RbCdGeAs2 (P-1): calculated and measured properties

Volume. Measurements give 27.30 Å³/atom (173 K, diffraction). Calculations give 29.37 Å³/atom with PBE, 27.26 Å³/atom with r2SCAN+rVV10, 27.15 Å³/atom with PBEsol, 27.98 Å³/atom with PET-MAD-S 1.6 (machine-learned potential), 28.14 Å³/atom with r2SCAN and 28.57 Å³/atom with HSE06.